First-principles data

PET-OMat-S (machine-learned potential) run on wurtzite InN in P63mc, +1.2% biaxial strain in the (0001) plane finished: volume = 16.3 Å³/atom; vs observed: unstrained InN (P63mc): volume = 15.39 Å³/atom (diffraction)
PET-MAD-S 1.6 (machine-learned potential) run on A-type lanthanum sesquioxide, -3.6% strain applied along the [0001] axis finished: volume = 16.0 Å³/atom; vs observed: unstrained La2O3 (Ia-3): volume = 18.62 Å³/atom (diffraction)
r2SCAN run on cubic SrIr2 in Fd-3m finished: volume = 19.0 Å³/atom
PBE run on LaRu2Ge2 in I4/mmm finished: volume = 19.3 Å³/atom
PBEsol run on zinc-blende GaSb in F-43m finished: volume = 28.5 Å³/atom
PBEsol run on Heusler LiIrGa2 finished: volume = 13.6 Å³/atom; vs observed: volume = 13.53 Å³/atom (diffraction)
r2SCAN run on tetragonal TaRuGe in P4/nmm finished: volume = 15.9 Å³/atom
PBEsol run on rock-salt SrS in Fm-3m, +2.4% uniaxial strain along [111] finished: volume = 27.0 Å³/atom; vs observed: unstrained SrS (Fm-3m): volume = 27.14 Å³/atom (diffraction)